First-principles data

monoclinic YSc₂Al₂GaN₆ (space group C2) by DFT (PBE) => hole mass (harmonic mean over directions) 0.441 m_e, energy of mixing from YSc4GaN6 and YAl4GaN6 in the C2 structure 55.08 meV/atom
monoclinic SiO₂ (space group Cc), (010) slab, slab thickness = 8.8 Å by HSE06@PBE => theoretical smallest direct gap 3.574 eV [experiment: bulk SiO2 (P42/mnm): optical gap = 8.75 eV (single crystal, 290 K, optical absorption threshold)]